Calculated properties

Formula	Space group	Method	Volume per atom [A^3/atom]	lab value
intermetallic Ca4Pd2Ag	Cm	r²SCAN	27.4	-
intermetallic Ca3YPd4	P4/mmm	r²SCAN	21.6	-
CuNiAsS2	Cmc21	r²SCAN	16.0	-
intermetallic Ti4ZnIn3	P4/mmm	r²SCAN	18.2	-
intermetallic SrLa5	P4/mmm	r²SCAN	41.2	-
intermetallic Hf6RuRh5	Cmmm	r²SCAN	17.1	-
KCuMnSe3	P21/m	r²SCAN	23.3	-
Fr2CeAgCl6	Fm-3m	r²SCAN+U	33.0	-
EuCo2Al9	P6/mmm	r²SCAN	17.1	volume = 17.40 Å³/atom (293 K, diffraction)
Sc4SbTe2Se	P2/m	r²SCAN	24.2	-
potassium silver hafnium sulfide KAg3HfS4	P-43m	r²SCAN+rVV10	26.7	-
olivine-type Ca2SiSe4	-	r²SCAN+rVV10	27.9	-